{"formula": "polar orthorhombic (Pca21) ZrO2 with Al on 6.25% of the cation sites, Gd on 6.25% of the cation sites and compensating vacancies on 3.12% of the O sites", "case": "stress-free, one quasi-random Zr28Al2Gd2O62 cell", "xc": "r2SCAN+rVV10", "remark": "not checked against measurements; a more distorted form of the stress-free polar phase is lower", "a-axis length [Å]": 5.284, "b lattice parameter [Å]": 5.075, "unit-cell parameter c [Å]": 5.093}
{"formula": "Li3Tl", "sg": "Fm-3m", "xc": "r2SCAN meta-GGA", "unit cell dimension a [Å]": 6.643, "measured": "a = 6.671 Å (diffraction)"}
{"formula": "AlLuPd", "sg": "P-62m", "xc": "RPBE", "remark": "the lattice has imaginary phonons at 295 K in one or more functionals", "unit cell dimension a [Å]": 7.1787, "c-axis length [Å]": 3.9987}
{"formula": "GaN in the NaCl (B1) structure containing 12.5% magnesium and 12.5% titanium on the metal sites", "case": "zero stress, one Ga36Mg6Ti6N48 special quasirandom structure (SQS)", "xc": "DFT (PBEsol)", "remark": "not checked against measurements", "a-axis length [Å]": 4.238}
{"formula": "wurtzite GaN with Y on 50% of the cation sites", "case": "stress-free, one quasi-random Ga24Y24N48 cell", "xc": "r2SCAN+rVV10", "remark": "not checked against measurements", "a-axis length [Å]": 3.569, "unit-cell parameter c [Å]": 5.198}
{"formula": "layered hexagonal (held flat) GaN with Y on 33.3% of the cation sites", "case": "stress-free, one quasi-random Ga32Y16N48 cell", "xc": "r2SCAN+rVV10", "remark": "not checked against measurements", "a-axis length [Å]": 3.537, "unit-cell parameter c [Å]": 4.803}
{"formula": "wurtzite AlN with P on 2.08% of the anion sites", "case": "stress-free, Al48PN47 cell", "xc": "HSE06 hybrid DFT", "remark": "not checked against measurements", "a-axis length [Å]": 3.120, "unit-cell parameter c [Å]": 4.995}
{"formula": "ZrO2:Al (Pca2₁, 6.25% cation-site substitution, 1.56% of O sites vacant for charge balance)", "case": "(001) film, 0% epitaxial strain, one Zr30Al2O63 SQS supercell", "xc": "r2SCAN meta-GGA", "remark": "not checked against measurements", "a-axis length [Å]": 5.276, "b lattice parameter [Å]": 5.054, "unit-cell parameter c [Å]": 5.082}